{"compound": "AlNbO4", "space_group": "#60", "method": "SevenNet-0 (machine-learned potential)", "average volume per atom [Å³ per atom]": 10.4}
{"compound": "VTaNb2N4", "space_group": "P3m1", "system": "P3m1 order with 9% unlike pairs", "method": "r²SCAN", "average volume per atom [Å³ per atom]": 10.3}
{"compound": "TiNbGa2", "space_group": "#47", "system": "-0.75% (001) biaxial strain", "method": "LDA", "average volume per atom [Å³ per atom]": 15.0}
{"compound": "Ag3Sb", "space_group": "#25", "system": "+1% uniaxial strain parallel to [001]", "method": "r2SCAN+rVV10", "average volume per atom [Å³ per atom]": 19.4, "measured": "unstrained Ag3Sb (Pmm2): volume = 18.69 Å³/atom (diffraction)"}